Computed values

crystal  symmetry  case  theory  remark  result  expt.
AgRbS  #129  constrained to the RbNaS lattice  PBEsol+D3(BJ)  -  electron effective mass 0.18 m0  -
MoSnW2Se4Te4  #8  -  GGA-PBE  -  average DOS within approximately ±0.4 eV of the Fermi level 0.238 states/eV per atom  -
palladium oxide  #216  -  r²SCAN  doubtful: a missing or small moment may come from starting with too little spin, or none  energy relative to the P42/mmc phase 758.5 meV atom⁻¹  -
Sc3LiNa2S6  #10  at 10 GPa  GGA-PBE  -  d_max from Li to its first coordination shell 2.489 Å; ΔV/V_0 -10.67 %  -
ScHO2  #36  at 6 GPa  rev-vdW-DF2  -  computed min. direct gap 4.416 eV  -
ordered Zr0.5Ti0.5Si2  #38  -  GGA-PBEsol  -  formation energy per atom -0.7 eV/atom  -
FeNi3  #166  -  WC  -  net magnetization 1.1 μ_B/atom  FeNi3 (Pm-3m): saturation moment per atom = 1.183 μB (magnetic induction)
Ga4B2N3As3  #8  -  r²SCAN  -  average DOS within approximately ±0.4 eV of the Fermi level 0.188 states/eV per atom  -
ordered Mg0.125Zn0.875O  #160  -  GGA-PBE  -  electron effective mass 0.15 m0  -
lithium monoarsenide  #123  -  LAK  -  volume 16 Å³/atom  LiAs (P21/c): volume = 18.01 Å³/atom (diffraction)
gamma-triphosphorus pentanitride  #44  -3.6% (001) biaxial strain  PBE+D3(BJ)  -  orientationally averaged effective hole mass (harmonic average) 0.931 m0  -
rock salt zinc oxide  #225  -1% (001) biaxial strain  GGA-PBEsol  -  lowest optical-branch frequency at the BZ center (negative for an imaginary mode) 187.2 1/cm  -
ordered GeS0.5Se0.25Te0.25  #6  +3% (001) biaxial strain  DFT-LDA  doubtful  orientationally averaged effective hole mass (harmonic average) 0.298 m0  -
Si4C3Ge  #25  -  SCAN  -  average DOS within approximately ±0.2 eV of the Fermi level 0.107 states/eV per atom  -
OsNbLi2S6  #146  -  SCAN  doubtful: it includes the strain energy of another functional's geometry  formation energy per atom -0.7 eV/atom  -
ordered Sn0.5Si0.25Ge0.25O2  #47  +1% (001) biaxial strain  GGA-PBEsol  -  a 3.039 Å; lattice parameter b 6.479 Å; c-axis lattice parameter 6.512 Å; ρ_calc 6.037 g/cm^3; average nearest-neighbor distance ⟨d_NN⟩ 1.918 Å; shortest Si–neighbor distance in the first coordination shell 1.825 Å  -
marcasite FeS2  Pnnm  +1.6% uniaxial strain along [001]  GW (G₀W₀@PBE)  doubtful  computed band gap 0.0 eV  -
Mg3ZnO4  Cmmm  -  GGA-PBE  -  lowest optical-branch frequency at the BZ center (negative for an imaginary mode) 151.7 1/cm; mean high-frequency relative permittivity 3.606  -
α-cesium lead chloride  -  -0.8% (111) biaxial strain  GGA-PBEsol  -  volume 35 Å³/atom  unstrained CsPbCl3 (Pm-3m): volume = 35.22 Å³/atom (diffraction)
GaIn2As3  #119  -  GGA-PBEsol  -  volume 26 Å³/atom  -
ZnIn2Se4  I-4  -2% biaxial strain in the (001) plane  GGA-PBE  -  volume 28 Å³/atom  unstrained ZnIn2Se4 (I-4): volume = 26.60 Å³/atom (diffraction)
NiAuO2  #115  uniaxial [110] strain of +3.6%, laterally clamped  WC  -  average DOS within approximately ±0.2 eV of the Fermi level 0.710 states/eV per atom  -
Co2PdPbO4  #10  +1.5% uniaxial deformation along [010]  GGA-PBEsol  -  energy relative to the unstrained structure 1.990 meV atom⁻¹; longitudinal stress in uniaxial tension (+) or compression (−) 3.860 GPa  -
Mn2AuZn  P4/mmm  +0.75% uniaxial strain along [110]  GGA-PBE  not the ground state  net magnetization 1.9 μ_B/atom  -